Calculated properties

HSE06@PBE gives a (11-20)-oriented surface of yttrium monoaluminate [R-3c] (t_film = 5.3 Å) an EA of 2.00 eV.
PBEsol predicts that WC-type tantalum monoarsenide has a length of lattice vector a of 3.375 angstrom, a lattice parameter c of 3.460 angstrom, a ρ_calc of 12.45 g/cc, a mean NN distance of 2.605 angstrom and a shortest nearest-neighbor distance of 2.605 angstrom.
optB88-vdW gives Si substituting for P in TiPI [P3m1] (1 in 9) (remark: doubtful) a M_tot per cell of 0.007 Bohr magnetons and a highest spin moment of any atom of 0.001 Bohr magnetons.
PBE gives LiPtF6 [R-3] a length of lattice vector a of 5.179 angstrom and a lattice parameter c of 13.68 angstrom. In the lab, it shows a = 4.975 Å (single crystal, 100 K, single-crystal X-ray diffraction).